Computed values

HSE06@PBE predicts that CuAu-ordered Ga2PAs (space group P-4m2) (+1% biaxial strain in the (001) plane, other dimensions held) has a calculated band-gap energy of 1.39 eV. Experimentally, unstrained Ga2PAs (alloy, F-43m) has a band gap of 2.0 eV (300 K).

AM05 predicts that HfGeSi2O8 (space group Imm2) (-2% biaxial strain in the (001) plane) has a hole conductivity effective mass (directional harmonic mean) of 1.489 m0.

r2SCAN+SOC gives Th2SbN2 (space group I4/mmm) (-3% biaxial strain in the (001) plane, other dimensions held) a DOS near EF (about ±0.2 eV) of 0.194 states/eV per atom, a strain energy per atom of 30.92 meV/atom and a mean in-plane stress (negative in compression) of -7.749 GPa.

EAM (force field) predicts that Ta (space group Pm-3n) has a total energy with respect to the body-centered cubic phase of 35.17 meV/atom.

LAK gives an isolated sheet of Zn2NF (remark: doubtful) an E_vac − EF of 3.83 eV.

PBEsol predicts that KSrZrNbO6 (space group P4/nmm) (+0.75% isotropic strain within the (001) plane) (remark: doubtful) has a hole conductivity effective mass (directional harmonic mean) of 1.593 m0.

LDA gives CuPt-type In0.5Ga0.5As a C44 of 30.16 GPa, an isotropic Poisson ratio (VRH) of 0.278, a theoretical Vickers hardness (Hv, empirical model) of 5.060 GPa, an aggregate compressional wave velocity VP of 4.447 km/s, a shear sound speed (polycrystalline) of 2.465 km/s and a Debye temperature ΘD from the average sound velocity of 278.9 K.

PBE gives an isolated sheet of WTe2 (same cell size and shape as SnTe2) a calculated band-gap energy of 0.00 eV.

SCAN gives Mg2Sn3O5 (space group I-4m2) (remark: doubtful: it includes the strain energy of another functional's geometry) an enthalpy of formation of -1.75 eV per atom.

GLLB-SC predicts that beta-LiGaO2 has a calculated Eg (direct) of 6.059 eV. In experiments on LiGaO2 (Pna21), the band gap is 5.6 eV (orthorhombic).

PET-OMat-S (machine-learned potential) predicts that C15 Pt2Y has a bulk modulus of 155 GPa.

BLYP predicts that TaCuAl (space group Amm2) has a DOS near EF (about ±0.4 eV) of 0.572 states/eV per atom.

PBE predicts that ScFe4Ag2In2 (space group P6_3/mmc) has an enthalpy of formation of 0.21 eV per atom.

PBE gives Hg2PbP2 (space group P-4m2) (at 3 gigapascals) a cell volume per atom of 23.0 Å3/atom.

LDA predicts that ordered Ga0.25In0.75N (space group P3m1) has a cell volume per atom of 14.1 Å3/atom.

PBE gives an isolated sheet of ordered VSe1.5Te0.5 (same cell size and shape as Mo2Se3Te) a magnetization M of 0.33 μ_B/atom.